DFT results

- BeGeN2 (I-42d): HSE06 computed minimum direct band gap 4.52 eV [lab value: BeGeN2 (Pmc21): band gap = 4.9 eV (powder, diffuse reflectance)]
- tetragonal Bi2YbO4I (P4/mmm): r²SCAN computed minimum direct band gap 0.51 eV
- Li7N2F (R3m): PBEsol computed minimum direct band gap 1.33 eV
- orthorhombic calcium silver antimonide CaAgSb (Pnma): HSE06 computed minimum direct band gap 0.81 eV
- tetragonal copper cadmium chloride Cu2CdCl4 (P-42m): HSE06 computed minimum direct band gap 2.51 eV, crystal density 3.67 g/cm^3, E_hull (compound itself excluded from the hull) 21 meV per atom
- monoclinic lithium cobalt aluminum oxide Li2CoAlO4 (C2/m): r2SCAN+U computed minimum direct band gap 3.16 eV
- CsLiPtSe3 (P63/mmc): HSE06 computed minimum direct band gap 1.65 eV
- monoclinic rubidium scandium tin selenide Rb2Sc2SnSe5 (P2_1/m): HSE06 computed minimum direct band gap 1.97 eV
- SrCr2O4 (P21/m): r2SCAN+U computed minimum direct band gap 3.25 eV
- tetragonal strontium metavanadate (SrV2O6) (I4/mmm): HSE06 computed minimum direct band gap 2.81 eV
- MnRhO3 (R3): HSE06 computed minimum direct band gap 1.78 eV, crystal density 6.65 g/cm^3
- orthorhombic strontium mercury selenide SrHgSe2 (Pmc2_1): HSE06 computed minimum direct band gap 1.67 eV
- rhombohedral lithium nickel chloride LiNiCl3 (R3c): r²SCAN computed minimum direct band gap 2.56 eV
- triclinic Fe7O9F3 (P1): r2SCAN+U computed minimum direct band gap 2.44 eV
- alpha-silver gallium oxide (R-3m): HSE06 computed minimum direct band gap 3.45 eV, crystal density 7.23 g/cm^3, E_hull (compound itself excluded from the hull) -36 meV per atom [lab value: AgGaO2 (Pna21): band gap = 2.2 eV (powder)]
- monoclinic CdPbOCl2 (P2_1/m): HSE06 computed minimum direct band gap 3.96 eV